DFT results

When the (010) surface of CrCo$_2$ [Cmcm] (d$_{slab}$ = 12.8 Å) is calculated with AM05, the net magnetic moment μ is 0.28 μB/atom.

When Tl$_2$MnSnBr$_6$ [R$\bar{3}$] is calculated with DFT-PBEsol, the hole effective mass (harmonic mean over directions) is 0.442 m_e, the largest local magnetic moment (spin contribution) is 4.319 μ_B, the E$_{MAE}$ (easy axis > 0) is -0.007 meV per atom, the uniaxial magnetocrystalline anisotropy constant K$_u$ (positive for easy axis) is -0.033 MJ/m³ and the orbital part of the moment on the most strongly magnetic element is 0.015 μ_B.

We ran DFT-r2SCAN on Ba$_5$CaSi$_{12}$ [R3m] (intermediate pair) and found that its DOS near E$_F$ (about ±0.4 eV) is 0.516 states/eV per atom.

We ran WC on MgZnSn$_3$O$_8$ [Cm] and found that its calculated largest spacing between adjacent energy levels near the Fermi level is 1.959 eV and its calculated occupied-unoccupied gap is 1.959 eV.

When the (110) surface of Nb2CrMn [Fm-3m] (6.5 Å film) is calculated with DFT-r2SCAN, the DOS near E$_F$ (about ±0.2 eV) is 0.749 states/eV per atom, the spin polarization near E$_F$ is -35.90 % and the largest local magnetic moment (spin contribution) is 3.025 μ_B.

When CsPbIBr$_2$ (cesium lead iodide dibromide) [Cmc2$_1$] is calculated with DFT-PBEsol (remark: doubtful), the hole effective mass (harmonic mean over directions) is 0.717 m_e.

When Se$_\text{O}$ in rutile ruthenium dioxide (substitution level 1/16) is calculated with DFT-r2SCAN, the DOS near E$_F$ (about ±0.4 eV) is 0.585 states/eV per atom.

When Ni$_\text{Co}$ (site 2 of 2) in MnFeCo$_2$ [I$\bar{4}$m2] (doped with 25% nickel) is calculated with MVS, the DOS near E$_F$ (about ±0.4 eV) is 0.869 states/eV per atom, the spin polarization near E$_F$ is -67.23 %, the total magnetic moment per cell is 18.23 μ_B and the largest local magnetic moment (spin contribution) is 3.374 μ_B.

We ran DFT-PBEsol on Ni$_2$CuSn$_4$ [R$\bar{3}$m] and found that its bulk modulus B is 102 GPa.

When Ge$_\text{Sn}$ in Ti$_3$Sn [Pm$\bar{3}$m] (substitution level 1/8) is calculated with DFT-HSE06, the DOS near E$_F$ (about ±0.4 eV) is 0.895 states/eV per atom.

When neutral Vac(Mg) (next to 10 Mg and 2 Y) in Mg14YMn [P-6m2] (32-atom supercell, elemental reference states) is calculated with BEEF-vdW (remark: doubtful: it includes the strain energy of another functional's geometry), the E$_f$ is 0.83 eV.

When Hg$_\text{Zn}$ in Ba$_3$Au$_2$Zn$_2$P$_4$ [P$\bar{3}$m1] (substitution level 1/8) is calculated with WC (remark: doubtful: it includes the strain energy of another functional's geometry), the energy of substitution is 0.19 eV.

When He$_\text{i}^{×}$ in Mg$_{14}$InBi [P$\bar{6}$m2] (48-atom supercell, elemental reference states) is calculated with SCAN+rVV10 (remark: doubtful: it includes the strain energy of another functional's geometry), the E$_f$ is 1.78 eV.

We ran DFT-HSE06 on the (11$\bar{2}$0) surface of Ti$_4$GaC$_2$As [P$\bar{6}$m2] (d$_{slab}$ = 6.2 Å) and found that its calculated E$_g$ is 0.00 eV.

When Sr$_2$CaIn$_2$As$_4$ [C2/m] is calculated with DFT-HSE06, the mean Sr–neighbor distance (5 nearest neighbors) is 3.138 Å and the mean Ca–neighbor distance (5 nearest neighbors) is 3.087 Å.

When Pb$_\text{Si}$ in MnP-type platinum silicide (doped with 12.5% lead) is calculated with DFT-HSE06, the DOS near E$_F$ (about ±0.4 eV) is 0.204 states/eV per atom.

We ran DFT-r2SCAN on the (11$\bar{2}$0) surface of YGaSe$_2$ [R$\bar{3}$m] (d$_{slab}$ = 8.1 Å) and found that its ionisation energy is 4.33 eV.

When V$_\text{Mg}^{×}$ in Mg$_2$Sc$_2$Cu [I4/mmm] (supercell of 25 atoms) is calculated with r2SCAN+rVV10 (remark: doubtful: the average over energy may be far from the value at the Fermi level itself, and can even change the other way), the DOS near E$_F$ (about ±0.4 eV) is 0.759 states/eV per atom.

When the (11$\bar{2}$0) surface of WMo$_2$Ru$_3$ [P$\bar{6}$m2] (d$_{slab}$ = 4.1 Å) is calculated with DFT-PBEsol, the DOS near E$_F$ (about ±0.2 eV) is 1.313 states/eV per atom.

We ran PBEsol+D3 on a sheet of GaAlSeS [P3m1] (2 layers) and found that its hole effective mass (harmonic mean over directions) is 3.448 m_e.

When the (100) surface of Nb$_2$Rh$_5$Pt$_5$ [C2/m] (d$_{slab}$ = 10.4 Å) is calculated with PET-MAD-S 1.6 (machine-learned potential), the surface energy is 2.34 J/m2.

When ZnAg [Fd$\bar{3}$m] is calculated with DFT (LDA), the cell volume per atom is 15.0 Å³ per atom. Experimentally, ZnAg (Pm-3m) has a volume of 15.72 Å³/atom (diffraction).

We ran DFT-HSE06 on a sheet of CrCl3 and found that its calculated E$_g$ is 4.11 eV.

When LaNiRhSn$_2$ [P4/nmm] is calculated with DFT-r2SCAN, the formation energy from the elements is -0.72 eV/atom.